DFT results

HISS run on MgGa5O8 (F-43m) finished: computed bandgap = 0.00 eV
PBEsol+D3(BJ)+SOC run on B4 MgSe, -3% biaxial strain in the (10-10) plane (remark: without LO-TO splitting) finished: highest Γ-point phonon frequency = 309 1/cm
vdW-DF2 run on YZr2N3 (P-3m1) finished: cell volume per atom = 13.6 A^3/atom
GGA-PBEsol run on ZnIn2GeN4 (I-42m) finished: formation enthalpy = -0.11 eV per atom
TASK run on ordered AlAs0.75Sb0.25 (Pmm2) finished: hole effective mass (harmonic mean over directions) = 0.365 mₑ
G0W0+BSE run on LaGeTaO6 (P-31c) (remark: doubtful) finished: binding energy E_b of the lowest-energy direct exciton = 0.632 eV, real part of the complex refractive index at 589 nm with excitonic effects = 2.056
GGA-PBEsol run on TiRh4Zn2Mg (P4/mmm) finished: formation enthalpy = -0.61 eV per atom
GGA-PBEsol run on Pd9InSb2 (P-3m1), on the lattice of Ni9InSb2 finished: density of electronic states g(E) within roughly 0.4 eV on either side of the Fermi level = 0.235 states/eV per atom
HISS run on In2Al3AsBi4 (R3m) finished: cell volume per atom = 31.9 A^3/atom
GGA-PBEsol run on AuInSe2 (C2) finished: aggregate shear-wave velocity V_S = 1.125 km/s, Θ_D (elastic) = 127.8 K
r²SCAN run on BSi2As (I-42d), -0.75% biaxial strain in the (001) plane finished: lowest zone-centre optic mode frequency (negative when imaginary) = 158.7 1/cm
GGA-PBEsol run on HfAu4Si (Cmmm) finished: D_calc = 15.85 g/cm3, average nearest-neighbour interatomic distance = 2.829 angstrom, cell parameter a = 4.941 angstrom, unit cell dimension b = 8.532 angstrom, unit-cell parameter c = 4.945 angstrom, mean distance d_avg of the 10 nearest atoms from the Si site = 2.848 angstrom
LDA run on VCdBr4 (C2/m) finished: net magnetization = 0.50 Bohr magnetons per atom
revTPSS run on ordered Sn0.5Ge0.25Si0.25 (P-4m2), -1% biaxial strain in the (001) plane finished: E_strain = 1.631 meV/atom, mean in-plane stress (negative in compression) = -0.959 GPa
r²SCAN+D3(BJ) run on In4Al2P3Sb3 (P3m1), -0.8% uniaxial strain along [11-20] finished: E_strain = 0.311 meV/atom, uniaxial tensile stress (negative in compression) = -0.562 GPa
GGA-PBEsol run on Ga5N2AsSb2 (Cm) finished: density of electronic states g(E) within roughly 0.2 eV on either side of the Fermi level = 0.088 states/eV per atom, modulus of rigidity (Hill average) = 42.15 GPa, Young's modulus E in the Hill approximation = 107.5 GPa, Poisson's ratio (Hill) = 0.275, isotropic aggregate V_P = 4.751 km/s, aggregate shear-wave velocity V_S = 2.647 km/s
r²SCAN+D3(BJ) run on NbBTe (R-3m) finished: density of electronic states g(E) within roughly 0.2 eV on either side of the Fermi level = 0.176 states/eV per atom
HSE run on BaYAgSe3 (Cmcm) finished: cell volume per atom = 27.2 A^3/atom; vs experiment: volume 26.36 Å³/atom (diffraction)
LAK run on Mg2ZnCu3 (R-3m) finished: density of electronic states g(E) within roughly 0.2 eV on either side of the Fermi level = 0.379 states/eV per atom
PBEsol+D3(BJ) run on ordered InAs0.2Sb0.8 (I-4) finished: cell volume per atom = 32.6 A^3/atom
LDA run on BiSb3SeTe5 (Pm) finished: formation enthalpy = -0.16 eV per atom
GGA-PBEsol run on TiW (Pmm2) (remark: doubtful: the average over energy may be far from the value at the Fermi level itself, and can even change the other way) finished: density of electronic states g(E) within roughly 0.2 eV on either side of the Fermi level = 0.896 states/eV per atom
r²SCAN run on ordered Ge0.875Sn0.125 (Cm) finished: mean distance d_avg of the 4 nearest atoms from the Sn site = 2.605 angstrom
GGA-PBEsol run on SrPbCdO2Br2 (Cm) finished: static relative permittivity = 14.4